Simulation summary

formula & symmetry & case & theory & result & measured \\
\hline
Mg30CdFeO32 & P4/mmm & - & r2SCAN+U & density ρ 3.86 g cm⁻³; energy relative to the most stable decomposition products 18 meV/atom & - \\
CaTi₅O₁₁ & Pnma, orthorhombic & - & HSE & calculated band gap 4.2 eV & - \\
Zn3SnMo4O16 & Cm & - & r²SCAN & ΔE_f -1.9 eV atom⁻¹ & - \\
La3Pt4 & R-3 & no spin & r²SCAN & calculated band gap 0.0 eV & La3Pt4 (R-3): band gap = 0 eV (a metal, no gap) \\